formula  space group  system  functional  remark  result  experiment
wurtzite indium phosphide  -  -  HSE06  -  calculated maximum bandgap in the neighbourhood of the Fermi energy 1.449 eV; calculated energy gap between occupied and unoccupied states 1.449 eV  InP (P63mc): band gap = 1.42 eV (nanostructure, 300 K, photoluminescence)
Co5Ni2Al5  C2  neutral Co-on-Al antisite (next to 8 Al, 2 Co and 2 Ni), 36-atom cell, from the pure elements  r²SCAN  doubtful: it includes the strain energy of another functional's geometry  defect formation enthalpy ΔHf -0.59 eV  -
NbTi  P4/nmm  (100) surface, 13.0 Å film  PET-OMat-S (machine-learned potential)  -  surface energy 1.76 J m-2  -
MoTa5  C2/m  (100) surface, 4.9 Å film  MVS  -  average DOS within approximately ±0.2 eV of the Fermi level 0.483 states/eV per atom  -